* rhombohedral HgCaO2 in R-3m, no. 166: r2SCAN pressure shift rate of the highest-frequency vibrational mode 7.4 cm-1/GPa, Grueneisen coefficient of the highest-lying vibrational mode 0.76, lowest mode Grüneisen parameter γi, excluding modes below 50 cm-1 0.1, elastic bulk modulus 69 GPa
* trigonal AlGa2Pd2 in P-3m1, no. 164: r2SCAN pressure shift rate of the highest-frequency vibrational mode 5.2 cm-1/GPa, Grueneisen coefficient of the highest-lying vibrational mode 2.23, lowest mode Grüneisen parameter γi, excluding modes below 50 cm-1 1.2, elastic bulk modulus 132 GPa
* cubic Pd20Mn3P6 in Fm-3m, no. 225: r2SCAN pressure shift rate of the highest-frequency vibrational mode 4.5 cm-1/GPa, Grueneisen coefficient of the highest-lying vibrational mode 1.91, lowest mode Grüneisen parameter γi, excluding modes below 50 cm-1 1.6, elastic bulk modulus 168 GPa
* Al2SiTe in I-42d: r²SCAN+rVV10 pressure shift rate of the highest-frequency vibrational mode 8.9 cm-1/GPa, Grueneisen coefficient of the highest-lying vibrational mode 1.12, lowest mode Grüneisen parameter γi, excluding modes below 50 cm-1 -1.6, elastic bulk modulus 60 GPa
* La3NiPd2Sn3 in P-62m: r2SCAN pressure shift rate of the highest-frequency vibrational mode 4.4 cm-1/GPa, Grueneisen coefficient of the highest-lying vibrational mode 2.12, lowest mode Grüneisen parameter γi, excluding modes below 50 cm-1 1.4, elastic bulk modulus 87 GPa
* rhombohedral ZrHf2C2 in R-3m, no. 166: r2SCAN pressure shift rate of the highest-frequency vibrational mode 3.8 cm-1/GPa, Grueneisen coefficient of the highest-lying vibrational mode 1.04, lowest mode Grüneisen parameter γi, excluding modes below 50 cm-1 0.87, elastic bulk modulus 159 GPa
* tetragonal Sr3Ge2O7 in I4/mmm, no. 139: r2SCAN pressure shift rate of the highest-frequency vibrational mode 6.2 cm-1/GPa, Grueneisen coefficient of the highest-lying vibrational mode 1.39, lowest mode Grüneisen parameter γi, excluding modes below 50 cm-1 0.73, elastic bulk modulus 152 GPa
* NiPtSi2 in P21/m: r2SCAN pressure shift rate of the highest-frequency vibrational mode 3.1 cm-1/GPa, Grueneisen coefficient of the highest-lying vibrational mode 1.40, lowest mode Grüneisen parameter γi, excluding modes below 50 cm-1 1.4, elastic bulk modulus 187 GPa
* orthorhombic FeB4 in Pnnm, no. 58: r2SCAN pressure shift rate of the highest-frequency vibrational mode 3.8 cm-1/GPa, Grueneisen coefficient of the highest-lying vibrational mode 1.09, lowest mode Grüneisen parameter γi, excluding modes below 50 cm-1 0.63, elastic bulk modulus 275 GPa; vs lab value: bulk modulus = 252 GPa (orthorhombic Pnnm, 300 K, single crystal X-ray diffraction in diamond anvil cell)
* tetragonal SmSF in P4/nmm, no. 129: r2SCAN pressure shift rate of the highest-frequency vibrational mode 4.5 cm-1/GPa, Grueneisen coefficient of the highest-lying vibrational mode 1.38, lowest mode Grüneisen parameter γi, excluding modes below 50 cm-1 1.38, elastic bulk modulus 112 GPa
* Heusler InCu2Ce: r2SCAN pressure shift rate of the highest-frequency vibrational mode 3.0 cm-1/GPa, Grueneisen coefficient of the highest-lying vibrational mode 1.50, lowest mode Grüneisen parameter γi, excluding modes below 50 cm-1 1.5, elastic bulk modulus 80 GPa; vs lab value: bulk modulus = 97 GPa (295 K, powder X-ray diffraction under pressure)
* monoclinic GeSiSe3 in C2/m, no. 12: r²SCAN+rVV10 pressure shift rate of the highest-frequency vibrational mode 1.8 cm-1/GPa, Grueneisen coefficient of the highest-lying vibrational mode 0.08, lowest mode Grüneisen parameter γi, excluding modes below 50 cm-1 -0.2, elastic bulk modulus 21 GPa
* trigonal RuTiBiO6 in P312, no. 149: r2SCAN pressure shift rate of the highest-frequency vibrational mode 3.0 cm-1/GPa, Grueneisen coefficient of the highest-lying vibrational mode 0.66, lowest mode Grüneisen parameter γi, excluding modes below 50 cm-1 -0.39, elastic bulk modulus 143 GPa
* ZrMo2O8 in C2/c: r2SCAN pressure shift rate of the highest-frequency vibrational mode -0.5 cm-1/GPa, Grueneisen coefficient of the highest-lying vibrational mode -0.04, elastic bulk modulus 95 GPa; vs lab value: ZrMo2O8 (ε): bulk modulus = 74 GPa
* triclinic Sn2CaF6 in P-1, no. 2: r²SCAN+rVV10 pressure shift rate of the highest-frequency vibrational mode 3.4 cm-1/GPa, Grueneisen coefficient of the highest-lying vibrational mode 0.19, lowest mode Grüneisen parameter γi, excluding modes below 50 cm-1 -0.17, elastic bulk modulus 27 GPa
* tetragonal ZnRhZr4 in P4/mmm, no. 123: r2SCAN pressure shift rate of the highest-frequency vibrational mode 2.2 cm-1/GPa, Grueneisen coefficient of the highest-lying vibrational mode 1.18, lowest mode Grüneisen parameter γi, excluding modes below 50 cm-1 1.18, elastic bulk modulus 120 GPa